According to r²SCAN+D3(BJ), monoclinic C₄H₆As₁₀ in P2₁/c (P = 1 GPa) has a unit-cell parameter a of 3.965 Å, a b of 15.26 Å, a unit-cell parameter c of 10.64 Å, a crystal density of 4.146 g cm⁻³, an average nearest-neighbor distance ⟨dNN⟩ of 1.690 Å and a shortest As–neighbor distance in the first coordination shell of 1.510 Å.
According to HSE06+D3(BJ), rhombohedral CS₁₄ in R3̄m (P = 1.5 GPa) has an atomic volume of 23 A^3/atom. In the lab, CS14 (R-3m) at ambient pressure shows a volume of 25.30 Å³/atom (diffraction).